Simulation summary

## tetragonal BaMnAs (P4/nmm, No. 129)
r2SCAN+D3(BJ) results
remark: doubtful: it relaxed to a cell whose proportions differ from the given one's by over 8%
magnetic moment: 1.3 Bohr magnetons per atom

## cubic CoPdAs (F-43m, No. 216), using the RuPdAs cell parameters
DFT-HSE06 results
magnetic moment: 0.6 Bohr magnetons per atom

## tetragonal Fe2Rh6Al3Ga (I4mm, No. 107)
DFT-PBEsol results
magnetic moment: 0.7 Bohr magnetons per atom

## L12 Ni3Co (Pm-3m, No. 221)
DFT-HSE06 results
magnetic moment: 1.0 Bohr magnetons per atom
expt.: Co0.25Ni0.75 (alloy, Fm-3m): saturation moment per atom = 0.89 μB

## Lu2HfIr3Co3In3 (Imm2)
DFT-PBEsol results
remark: not the ground state
magnetic moment: 0.1 Bohr magnetons per atom

## GdCo3B2 (P6/mmm)
BEEF-vdW results
magnetic moment: 1.2 Bohr magnetons per atom
expt.: saturation moment per atom = 1.15 μB

## trigonal TaV3S4Se4 (P3m1, No. 156)
HSE06+D3(BJ) results
magnetic moment: 0.3 Bohr magnetons per atom

## Sc2Co2MnCuGe4 (C222)
DFT-r2SCAN results
magnetic moment: 0.6 Bohr magnetons per atom

## orthorhombic MnIrPtAu (Pmmm, No. 47)
DFT-PBEsol results
remark: not the ground state
magnetic moment: 1.0 Bohr magnetons per atom

## tetragonal FeRh2In (P4/mmm, No. 123), under 12 GPa
DFT-HSE06 results
magnetic moment: 1.3 Bohr magnetons per atom

## L12 Fe3Ge, uniaxial strain ∥ [111]: -1%
DFT-PBEsol results
magnetic moment: 1.6 Bohr magnetons per atom
expt.: unstrained Fe3Ge (Pm-3m): net moment = 1.65 μB/atom (by magnetisation measurements)

## hexagonal VC2 (P6/mmm, No. 191), using the VB2 cell parameters
DFT-HSE06 results
magnetic moment: 0.5 Bohr magnetons per atom

## brannerite-type MnV2O6 (C2/m, No. 12)
DFT-PBEsol results
magnetic moment: 0.6 Bohr magnetons per atom

## monoclinic CoSn (P21/m, No. 11), using the AuSn cell parameters
DFT-HSE06 results
magnetic moment: 1.0 Bohr magnetons per atom

## trigonal MnIr3Al2 (P-3m1, No. 164)
r2SCAN+rVV10 results
magnetic moment: 0.7 Bohr magnetons per atom

## cubic Eu2FeH6 (Fm-3m, No. 225), -0.5% biaxial strain parallel to (001)
PBEsol+SOC results
magnetic moment: 1.5 Bohr magnetons per atom